Simulation summary

Q: What does DFT (r2SCAN) give for the (100) surface of In3Al2Sb5 in Imm2 (9.0 Å film)?
A: The CBM depth below vacuum is 3.88 eV.

Task: estimate the HISS result for a sheet of In2Ga4Te5Se in Cm (2 layers).
Answer: calculated Eg (direct) 2.191 eV and hole eff. mass (directional harmonic avg.) 0.542 m₀

Q: What does vdW-DF3-opt1 give for the (100) face of Pd2CuIn in I4/mmm (8.1 Å film) (remark: doubtful: it includes the strain energy of another functional's geometry)?
A: The γ_surf is 1.60 J m⁻².

Task: estimate the MACE-MPA-0 (machine-learned potential) result for the (100) face of Si2CGe in C2 (12.0 Å film).
Answer: γ_surf 0.93 J m⁻²

Q: What does DFT (r2SCAN) give for a Sb_Ir center in IrAl3 in P63/mmc (12.5% Sb)?
A: The N(E) within ~0.4 eV of EF is 0.215 states/eV per atom.

Q: What does hybrid DFT (HSE06) give for a neutral Vac_Au center (next to 1 Au and 2 Ga) in Sr2Au3Ga in Pmm2 (24-atom cell)?
A: The N(E) within ~0.4 eV of EF is 0.443 states/eV per atom.

Q: What does sX-LDA give for KTaN2 in I-42d?
A: The calculated Eg (direct) is 3.087 eV and the hole eff. mass (directional harmonic avg.) is 0.901 m₀.
In experiments on KTaN2 (Pbca), the band gap is 2.5 eV (powder, diffuse reflectance).

Task: estimate the MACE-MPA-0 (machine-learned potential) result for O substituting for S (next to 2 Cd, 1 Cu and 1 Ga) in CuCdGaS3 in Cm (1 in 18).
Answer: substitutional energy -1.09 eV

Q: What does rVV10+U give for the (100) face of PrCu2Si2 in I4/mmm (4.0 Å film)?
A: The N(E) within ~0.2 eV of EF is 0.447 states/eV per atom, the spin polarization ratio near the Fermi energy is 11.87 % and the largest on-site spin moment is 2.003 Bohr magnetons.

Q: What does DFT (r2SCAN) give for PdNiSn in P21/m?
A: The closest atom–atom distance is 2.551 angstrom.

Q: What does r2SCAN+D3(BJ) give for a sheet of Sn3S2Se4 in C2/m (2 layers)?
A: The ionization potential is 6.38 eV.

Q: What does hybrid DFT (HSE06) give for V2Ir9Zn in P4/mmm?
A: The N(E) within ~0.4 eV of EF is 0.536 states/eV per atom.

Task: estimate the hybrid DFT (HSE06) result for FeCo4Al3 in P4/mmm.
Answer: net spin moment 0.70 μB per atom

Task: estimate the MACE-MPA-0 (machine-learned potential) result for HfZr2Ti3Sn3 in Amm2.
Answer: cell volume per atom 20.7 Å^3/atom

Q: What does DFT (LDA) give for Sc6IrAg5 in C2/m?
A: The N(E) within ~0.4 eV of EF is 0.842 states/eV per atom.

Task: estimate the r2SCAN+D3(BJ) result for HfVS2Se2 in Pm.
Answer: N(E) within ~0.2 eV of EF 0.301 states/eV per atom, spin polarization ratio near the Fermi energy 69.65 % and largest on-site spin moment 1.337 Bohr magnetons

Task: estimate the TM result for a Zn_Pt center in YPtPdIn in F-43m (1 in 8).
Answer: N(E) within ~0.4 eV of EF 0.482 states/eV per atom

Task: estimate the r2SCAN+rVV10 result for a Si_Ga center in Ca2IrGaO6 in C2/m (1 in 4).
Answer: substitutional energy -2.54 eV

Q: What does DFT (r2SCAN) give for the (110) face of VO2 in I4/m (14.1 Å film)?
A: The average nearest-neighbor distance is 1.827 angstrom, the film thickness measured between the outermost atomic centers is 13.40 angstrom and the closest atom–atom distance is 1.747 angstrom.

Task: estimate the DFT (r2SCAN) result for a Br_S center (site 1 of 3) in Ge2Sb4S3Te5 in Cm (1 in 9).
Answer: calculated gap between the highest occupied and lowest unoccupied levels 0.000 eV

Task: estimate the PET-OMat-S (machine-learned potential) result for a Se_N center in Ti2InN MAX phase (1 in 8).
Answer: substitutional energy 3.68 eV

Task: estimate the DFT-PBEsol result for the (010) face of TaWMo3 in Cm (8.9 Å film).
Answer: WF 4.69 eV

Q: What does r2SCAN+rVV10 give for a sheet of Cr2Te2BrI in Pmm2 (2 layers) (remark: doubtful)?
A: The WF is 5.89 eV.

Task: estimate the r2SCAN+rVV10 result for a Fe_Mn center (site 2 of 2) in MnBi2S4 in P-1 (1 in 4) (remark: not the ground state; doubtful: it includes the strain energy of another functional's geometry).
Answer: substitutional energy 1.50 eV

Q: What does hybrid DFT (HSE06) give for a neutral Pd vacancy (site 1 of 3) in La2Pd4Ge3Si in P-4m2 (30-atom cell)?
A: The N(E) within ~0.4 eV of EF is 0.433 states/eV per atom.

Task: estimate the hybrid DFT (HSE06) result for a neutral Vac_B center in BaCo2B2 in I4/mmm (25-atom cell, from the pure elements) (remark: doubtful: it includes the strain energy of another functional's geometry).
Answer: defect formation enthalpy ΔHf 2.81 eV

Task: estimate the PET-MAD-S 1.6 (machine-learned potential) result for SrMgAgZn in R3m.
Answer: B0 36 GPa

Q: What does hybrid DFT (HSE06) give for NbRu3Si2 in P4/mmm (remark: doubtful)?
A: The N(E) within ~0.4 eV of EF is 0.387 states/eV per atom.

Task: estimate the DFT (r2SCAN) result for a Ge_Al center in C15 ScAl2 in Fd-3m (1 in 16).
Answer: substitutional energy 0.01 eV

Task: estimate the DFT (r2SCAN) result for the (100) face of LuScO3 in Pnma (8.4 Å film).
Answer: CBM depth below vacuum 2.51 eV

Q: What does DFT-PBEsol give for La substituting for Y (14-fold site) in Y6AuAg5 in P2/m (1 in 12)?
A: The substitutional energy is 0.34 eV.

Q: What does DFT-PBEsol give for a (100) film of CaInN (about 11 Å thick (on the ordered crystal's own axes), with Ag for the outermost In)?
A: The calculated band gap Eg is 0.00 eV.